Simulation summary

cubic AlCo2Mo (Fm-3m) (uniaxial strain ε = -3% along [001]) was studied in SevenNet-l3i5 (machine-learned potential), where its volume per atom equals 12.7 Å³ per atom.

rhombohedral ordered Ga0.5Al0.5As0.5Sb0.5 (R3m) (+2% equibiaxial strain in (0001)) was studied in PET-MAD-S 1.6+D3(BJ) (machine-learned potential), where its energy relative to the unstrained structure equals 8.166 meV atom⁻¹ and its average of the two in-plane principal stresses (tension taken as positive) equals 2.519 GPa.

Within MACE-MPA-0 (machine-learned potential), Y2OTe2 (P-6m2) is found to have a second-order elastic constant C44 of 3.44 GPa, a Poisson's ratio (Voigt–Reuss–Hill average) of 0.440, a longitudinal sound speed in the polycrystalline material of 3.299 km s⁻¹, a transverse sound velocity v_t of the polycrystalline aggregate of 1.077 km s⁻¹ and a Debye temperature from elastic wave velocities of 120.5 K.

CaF2-type cobalt disilicide (P = 4 GPa) was studied in DFT-PBEsol, where its electronic density of states near the Fermi level (within about 0.2 eV) equals 0.335 states/eV per atom and its average Fermi velocity equals 7.568 10⁵ m/s.

A two-dimensional structure of Br2FeGaO2 (constrained to the FeGaO2Cl2 lattice) was studied in DFT-HSE06, where its maximum local spin moment equals 4.086 μ_B.

tetragonal silver indium telluride (P-4m2) was studied in DFT-r2SCAN, where its bulk elastic modulus equals 41 GPa. Experiment gives AgInTe2 (I-42d) a bulk modulus of 34.01 GPa (powder).

hexagonal beryllium fluoride (P6_222) was studied in PBEsol+D3, where its electron band mass equals 0.61 m_e.

Within LAK, monoclinic Cu3O4Ti (P2/m) (P = 3 GPa) is found to have a net spin moment of 0.12 μ_B/atom.

trigonal ordered K0.5Li0.5S (P3m1) was studied in SevenNet-0+D3(BJ) (machine-learned potential), where its volume per atom equals 23.5 Å³ per atom.

Within PET-MAD-S 1.6 (machine-learned potential), rhombohedral BInSb2 (R3m) is found to have a lowest Γ-point phonon frequency excluding acoustic modes (imaginary reported as negative) of 50.85 cm⁻¹.

A two-dimensional structure of ordered W0.5Mo0.5Te2 (both in-plane lattice constants changed by +0.8%) was studied in DFT-r2SCAN (remark: without LO-TO splitting), where its highest Γ-point phonon frequency equals 282 cm⁻¹.

Within PET-OMat-S (machine-learned potential), tetragonal Ba2CrNiO6 (P4/mmm) (remark: doubtful: it relaxed to a cell whose proportions differ from the given one's by over 8%) is found to have a bulk elastic modulus of 103 GPa.

monoclinic HfPtS4 (P2/m) was studied in DFT (LDA), where its ΔE_f equals -1.03 eV per atom.

Within DFT-PBEsol, tetragonal ordered In0.5Sc0.5N (P4/mmm) (remark: doubtful) is found to have a directional harmonic mean hole mass ⟨1/m_h*⟩⁻¹ of 0.528 m_e.

Within revPBE, B2 PtTi is found to have a volume per atom of 16.4 Å³ per atom. Experiment gives it a volume of 16.26 Å³/atom (diffraction).

tetragonal ordered Hg0.5Zn0.5Te (P-4m2) was studied in MACE-MPA-0 (machine-learned potential), where its volume per atom equals 33.3 Å³ per atom.

Within DFT-r2SCAN, monoclinic ordered NbAs0.75P0.25 (C2) (+0.8% equibiaxial strain in (010)) is found to have a calculated band gap E_g of 0.00 eV.

Within DFT-PBEsol, beta-yttrium pyrosilicate (-1.5% equibiaxial strain in (001)) is found to have an a-axis lattice constant of 6.755 Å, a lattice constant b of 8.831 Å, a c-axis length of 4.812 Å, a density of 4.083 g cm⁻³, a mean distance to the closest neighbouring atom of 1.740 Å and a minimum first-shell coordination distance d_min of Si of 1.628 Å. Experiment gives Y2Si2O7 (C2/m) a = 6.873, b = 8.97, c = 4.718 Å (298 K, on the paper's own axes). Experiment gives unstrained Y2Si2O7 (β, C2/m) a density of 4.02 g/cm³ (theoretical (X-ray) density).

cubic Co3Mo4Ni5Sn4 (P-43m) was studied in DFT-PBEsol, where its calculated band gap E_g equals 0.00 eV.

Within DFT-PBEsol, tetragonal As2In6P3Sb (P-4m2) (remark: without LO-TO splitting) is found to have a highest Γ-point phonon frequency of 306 cm⁻¹.

Ca2NBr (R-3m) (+1.5% biaxial strain in the (0001) plane) was studied in DFT-PBEsol, where its energy relative to the unstrained structure equals 4.022 meV atom⁻¹ and its average of the two in-plane principal stresses (tension taken as positive) equals 2.124 GPa.

Within DFT-PBE, tetragonal gallium antimonide (P4/mmm) is found to have a bulk elastic modulus of 46 GPa. Measurements on GaSb (F-43m) find a bulk modulus of 56.35 GPa (298 K, ultrasonic wave velocities).

Within DFT-PBE, orthorhombic Ba3Hf3Mg2Sb10 (Amm2) is found to have a density of 7.211 g cm⁻³, a mean distance to the closest neighbouring atom of 3.004 Å, an a-axis lattice constant of 6.563 Å, a lattice constant b of 16.60 Å, a c-axis length of 9.360 Å and an average distance from the Hf site to its first coordination shell of 3.221 Å.

Within DFT-PBE, FePtPdNi (Pmmm) is found to have a net spin moment of 1.19 μ_B/atom.